DFT results

[HSE06 hybrid DFT] Ti3Mo4 (space group I4/mmm), at 2.5 GPa: volume = 15.6 Å³ per atom
[mBEEF] GdPd2Al3 (space group P6/mmm): volume = 17.4 Å³ per atom [experimental value: volume 17.60 Å³/atom (diffraction)]